DFT results

Compound; Space group; Case; Functional; Remark; Result; expt.
fcc yttrium dihydride; -; -; GGA-PBEsol; -; formation energy from the elements -0.79 eV atom⁻¹; formation enthalpy -225 kJ/mol
Fe2Pd3Zn; P4/mmm; -; HSEsol; without LO-TO splitting; highest phonon wavenumber at q = 0 (without LO–TO splitting) 247 1/cm; -
ZrTi; P-3m1; 2/2 superlattice; HSE06 hybrid DFT; -; density of electronic states g(E) within roughly 0.4 eV on either side of the Fermi level 0.714 states/eV per atom; -
NbAuAl2; P4/mmm; +2% (100) biaxial strain; r2SCAN meta-GGA; -; min. optical phonon freq. at Γ (imag. as negative) 66.62 1/cm; -
LuTlSe2; R-3m; -; optB88-vdW; -; computed Eg (direct) 1.843 eV; -
TiNbC; R-3m; -; SevenNet-0 (machine-learned potential); -; formation energy from the elements -0.65 eV atom⁻¹; -
W3Mo; Fm-3m; -; r2SCAN meta-GGA; -; volume 15.8 Å³ per atom; -
V2Cu3; I4/mmm; -; GGA-PBEsol; -; volume 11.9 Å³ per atom; -